{"compound": "1T-HfTe2", "method": "AM05", "enthalpy of formation [eV per atom]": -0.80}
{"compound": "γ-CuI", "method": "OFR2", "second-order elastic constant C33 [GPa]": 60.2, "second-order elastic constant C44 [GPa]": 23.1, "second-order elastic constant C66 [GPa]": 23.1, "measured": "C44 18.2 GPa (sphalerite)"}
{"compound": "Ta5Ge3", "space_group": "I4/mcm", "method": "rev-vdW-DF2", "volume [Å^3/atom]": 16.5}
{"compound": "fcc Ir", "space_group": "Fm-3m", "method": "PBE+D3", "bulk modulus B [GPa]": 376, "measured": "bulk modulus 383 GPa (fcc, powder, 300 K, diamond-anvil cell x-ray diffraction)"}
{"compound": "FeCr2O4", "space_group": "Fd-3m", "method": "optB88-vdW", "local spin moment on Fe [Bohr magnetons]": 3.08, "local spin moment on Cr [Bohr magnetons]": 2.34}
{"compound": "HgF", "space_group": "I4/mmm", "method": "r2SCAN0", "a [angstrom]": 3.664, "c-axis length [angstrom]": 10.939, "measured": "a = 3.66, c = 10.9 Å (calomel type (D3_1))"}
{"compound": "rock-salt MnO", "space_group": "Fm-3m", "method": "RPBE", "a [angstrom]": 4.489, "measured": "a = 4.43 Å (cubic)"}
{"compound": "B1 TiC", "method": "LDA", "volume [Å^3/atom]": 9.7, "measured": "volume 10.13 Å³/atom (diffraction)"}
{"compound": "matlockite-type PbBrF", "method": "vdW-DF2", "volume [Å^3/atom]": 24.8, "measured": "volume 22.10 Å³/atom (diffraction)"}
{"compound": "Ce3Pd3Bi4", "space_group": "I-43d", "method": "revPBE", "volume [Å^3/atom]": 26.0}
{"compound": "rock salt PbTe", "space_group": "Fm-3m", "method": "r2SCAN+rVV10, Reuss's bound at 300 K", "bulk modulus B [GPa]": 42, "measured": "bulk modulus 41 GPa (cubic, 293 K, polycrystal average from single-crystal data)"}
{"compound": "Sm2Mn3Sb4S12", "space_group": "C2/m", "method": "rVV10", "remark": "4f moments left out", "local spin moment on Mn [Bohr magnetons]": 4.06}